According to r²SCAN, tetragonal Hf4MoGe3 (space group I4/mcm) has a density ρ of 11.93 g/cm^3, a nearest-neighbor distance averaged over all atoms of 2.710 angstrom, an a-axis length of 10.42 angstrom, a length of lattice vector c of 5.272 angstrom and an average nearest-neighbor distance at the 15-coordinate Hf site of 3.107 angstrom.
At the r²SCAN level, tetragonal WIn8 (space group I4/mmm) shows a density ρ of 8.686 g/cm^3, a nearest-neighbor distance averaged over all atoms of 3.044 angstrom, an a-axis length of 10.14 angstrom, a length of lattice vector c of 4.095 angstrom and an average nearest-neighbor distance at the 12-coordinate In site of 3.246 angstrom.
According to r²SCAN, rhombohedral Hg5Se4Te (space group R3m) has a density ρ of 7.789 g/cm^3, a nearest-neighbor distance averaged over all atoms of 2.693 angstrom, an a-axis length of 4.436 angstrom, a length of lattice vector c of 54.30 angstrom and an average nearest-neighbor distance at the 4-coordinate Hg site of 2.717 angstrom.
At the r²SCAN level, hexagonal TiZr8 (space group P6/mmm) shows a density ρ of 6.415 g/cm^3, a nearest-neighbor distance averaged over all atoms of 2.927 angstrom, an a-axis length of 8.645 angstrom, a length of lattice vector c of 3.110 angstrom and an average nearest-neighbor distance at the 14-coordinate Ti site of 3.216 angstrom.
At the r²SCAN level, tetragonal VZnCd2 (space group P4/mmm) shows a density ρ of 8.344 g/cm^3, a nearest-neighbor distance averaged over all atoms of 2.870 angstrom, an a-axis length of 4.058 angstrom, a length of lattice vector c of 4.122 angstrom and an average nearest-neighbor distance at the 12-coordinate Zn site of 2.885 angstrom.
According to r²SCAN, tetragonal Co4Ni3 (space group I4/mmm) has a density ρ of 9.159 g/cm^3, a nearest-neighbor distance averaged over all atoms of 2.462 angstrom, an a-axis length of 2.474 angstrom, a length of lattice vector c of 24.39 angstrom and an average nearest-neighbor distance at the 12-coordinate Ni site of 2.475 angstrom.
According to GGA-PBEsol, hexagonal ScSeF (space group P63mc) has a density ρ of 4.588 g/cm^3, a nearest-neighbor distance averaged over all atoms of 2.357 angstrom, an a-axis length of 3.698 angstrom, a length of lattice vector c of 8.734 angstrom and an average nearest-neighbor distance at the 3-coordinate Sc site of 2.205 angstrom.
At the GGA-PBEsol level, tetragonal HfFe2In (space group P4/mmm) shows a density ρ of 11.53 g/cm^3, a nearest-neighbor distance averaged over all atoms of 2.668 angstrom, an a-axis length of 4.268 angstrom, a length of lattice vector c of 3.201 angstrom and an average nearest-neighbor distance at the 14-coordinate Hf site of 2.844 angstrom.
According to r²SCAN, orthorhombic SbGaNAs (space group Pmm2) has a density ρ of 5.753 g/cm^3, a nearest-neighbor distance averaged over all atoms of 2.197 angstrom, an a-axis length of 3.264 angstrom, a b of 3.791 angstrom, a length of lattice vector c of 19.63 angstrom and an average nearest-neighbor distance at the 2-coordinate Sb site of 2.222 angstrom.
At the GGA-PBEsol level, Hf3TiCu2 (space group Amm2) shows a density ρ of 11.32 g/cm^3, a nearest-neighbor distance averaged over all atoms of 2.757 angstrom, an a-axis length of 4.362 angstrom, a b of 4.373 angstrom, a length of lattice vector c of 10.93 angstrom and an average nearest-neighbor distance at the 8-coordinate Cu site of 2.779 angstrom.
According to rev-vdW-DF2, trigonal Mn2GeBr6 (space group P-31m) has a density ρ of 4.455 g/cm^3, a nearest-neighbor distance averaged over all atoms of 2.702 angstrom, an a-axis length of 6.763 angstrom, a length of lattice vector c of 6.228 angstrom and an average nearest-neighbor distance at the 3-coordinate Br site of 2.728 angstrom.
At the r²SCAN level, rhombohedral Mg2Lu2Pt3 (space group R-3m) shows a density ρ of 11.72 g/cm^3, a nearest-neighbor distance averaged over all atoms of 2.711 angstrom, an a-axis length of 4.722 angstrom, a length of lattice vector c of 21.66 angstrom and an average nearest-neighbor distance at the 13-coordinate Lu site of 3.097 angstrom.
According to HSE, rhombohedral KNaSrCaI6 (space group R3) has a density ρ of 3.555 g/cm^3, a nearest-neighbor distance averaged over all atoms of 3.215 angstrom, an a-axis length of 8.345 angstrom, a length of lattice vector c of 22.10 angstrom and an average nearest-neighbor distance at the 4-coordinate I site of 3.324 angstrom.
At the r²SCAN level, lonsdaleite (carbon) shows a density ρ of 3.526 g/cm^3, a nearest-neighbor distance averaged over all atoms of 1.537 angstrom, an a-axis length of 2.503 angstrom, a length of lattice vector c of 4.169 angstrom and an average nearest-neighbor distance at the 4-coordinate C site of 1.543 angstrom. In the lab, it shows a = 2.518, c = 4.183 Å (polycrystal, XRD Rietveld refinement). In the lab, C (phase not stated) shows a density of 2.25 g/cm³.
According to r²SCAN, rhombohedral Pt2NiRu3 (space group R3m) has a density ρ of 12.77 g/cm^3, a nearest-neighbor distance averaged over all atoms of 2.477 angstrom, an a-axis length of 3.777 angstrom, a length of lattice vector c of 23.74 angstrom and an average Ru-site bond length (first coordination sphere) of 2.775 angstrom.
At the r²SCAN level, Fe6AlSnC2 (space group P4/mmm) (P4/mmm order with 33% unlike pairs) shows a density ρ of 7.390 g/cm^3 and a nearest-neighbor distance averaged over all atoms of 2.071 angstrom.
At the r²SCAN level, tetragonal CrPd9Au2 (space group I4/mmm) (I4/mmm order with 67% unlike pairs) shows a density ρ of 12.79 g/cm^3, a nearest-neighbor distance averaged over all atoms of 2.717 angstrom, an a-axis length of 5.571 angstrom and a length of lattice vector c of 23.49 angstrom.
According to GGA-PBEsol, MnAu4Mg3 (space group I4/mmm) has a density ρ of 11.34 g/cm^3, a nearest-neighbor distance averaged over all atoms of 2.775 angstrom, an a-axis length of 4.558 angstrom, a length of lattice vector c of 12.90 angstrom and an average Mg-site bond length (first coordination sphere) of 2.942 angstrom.
According to r²SCAN, Ni2AgIn4 (space group R-3m) has a density ρ of 8.157 g/cm^3, a nearest-neighbor distance averaged over all atoms of 2.640 angstrom, an a-axis length of 4.215 angstrom, a length of lattice vector c of 27.16 angstrom and an average nearest-neighbor distance at the 8-coordinate Ag site of 2.856 angstrom.
At the GGA-PBEsol level, cubic LaCeMn2Al6 (space group Fm-3m) shows a density ρ of 4.810 g/cm^3, a nearest-neighbor distance averaged over all atoms of 2.471 angstrom, an a-axis length of 9.128 angstrom and an average nearest-neighbor distance at the 12-coordinate Ce site of 3.227 angstrom.
According to r²SCAN+rVV10, monoclinic Nb3WTe2S2Se4 (space group Pm) has a density ρ of 6.703 g/cm^3, a nearest-neighbor distance averaged over all atoms of 2.561 angstrom, an a-axis length of 5.955 angstrom, a b of 3.434 angstrom, a length of lattice vector c of 13.30 angstrom and a ∠(a, c) of the conventional cell of 90.55 degrees.
At the r²SCAN level, tetragonal Ba4Rh2AgAuN2 (space group P4/mmm) (P4/mmm order with 0% unlike pairs) shows a density ρ of 7.194 g/cm^3 and a nearest-neighbor distance averaged over all atoms of 2.599 angstrom.
According to GGA-PBEsol, trigonal SrMnWO6 (space group P312) has a density ρ of 5.897 g/cm^3, a nearest-neighbor distance averaged over all atoms of 1.966 angstrom, an a-axis length of 5.069 angstrom, a length of lattice vector c of 5.346 angstrom and an average nearest-neighbor distance at the 6-coordinate W site of 1.923 angstrom.
According to HSE, trigonal InAl2P2As (space group P3m1) has a density ρ of 3.697 g/cm^3, a nearest-neighbor distance averaged over all atoms of 2.433 angstrom, an a-axis length of 3.998 angstrom, a length of lattice vector c of 19.83 angstrom and an average nearest-neighbor distance at the 4-coordinate In site of 2.549 angstrom.
According to r²SCAN, tetragonal Sc4ZrN5 (space group I4/m) has a density ρ of 4.930 g/cm^3, a nearest-neighbor distance averaged over all atoms of 2.246 angstrom, an a-axis length of 7.137 angstrom, a length of lattice vector c of 4.510 angstrom and an average nearest-neighbor distance at the 6-coordinate Sc site of 2.258 angstrom.
At the HSE level, monoclinic Li5AsO5 (space group C2/m) shows a density ρ of 3.321 g/cm^3, a nearest-neighbor distance averaged over all atoms of 1.884 angstrom, an a-axis length of 9.308 angstrom, a b of 3.861 angstrom, a length of lattice vector c of 5.572 angstrom and a ∠(a, c) of the conventional cell of 108.8 degrees.
According to r²SCAN, orthorhombic Hf2VNiSi4 (space group Pmm2) has a density ρ of 8.154 g/cm^3, a nearest-neighbor distance averaged over all atoms of 2.471 angstrom, an a-axis length of 3.838 angstrom, a b of 6.430 angstrom, a length of lattice vector c of 4.778 angstrom and an average nearest-neighbor distance at the 12-coordinate V site of 2.741 angstrom.
According to r²SCAN, rhombohedral NaRhBr6 (space group R-3) has a density ρ of 4.566 g/cm^3, a nearest-neighbor distance averaged over all atoms of 2.530 angstrom, an a-axis length of 6.701 angstrom and an average Br-site bond length (first coordination sphere) of 2.470 angstrom.
At the r²SCAN level, tetragonal LaWO4 (space group I41/a) shows a density ρ of 7.483 g/cm^3, a nearest-neighbor distance averaged over all atoms of 1.956 angstrom, an a-axis length of 5.449 angstrom, a length of lattice vector c of 11.56 angstrom and an average nearest-neighbor distance at the 8-coordinate La site of 2.514 angstrom.
At the GGA-PBEsol level, tetragonal SiZr3O8 (space group P-4m2) shows a density ρ of 5.609 g/cm^3, a nearest-neighbor distance averaged over all atoms of 1.988 angstrom, an a-axis length of 3.476 angstrom, a length of lattice vector c of 10.53 angstrom and an average nearest-neighbor distance at the 4-coordinate Si site of 1.912 angstrom.
According to r²SCAN, hexagonal Ta4ZnSnC2 (space group P-6m2) has a density ρ of 12.94 g/cm^3, a nearest-neighbor distance averaged over all atoms of 2.359 angstrom, an a-axis length of 3.167 angstrom, a length of lattice vector c of 13.77 angstrom and an average nearest-neighbor distance at the 12-coordinate Sn site of 3.066 angstrom.
According to r²SCAN, tetragonal YNi4Si6 (space group I-42m) has a density ρ of 5.312 g/cm^3, a nearest-neighbor distance averaged over all atoms of 2.299 angstrom, an a-axis length of 6.062 angstrom, a length of lattice vector c of 8.374 angstrom and an average nearest-neighbor distance at the 8-coordinate Ni site of 2.404 angstrom.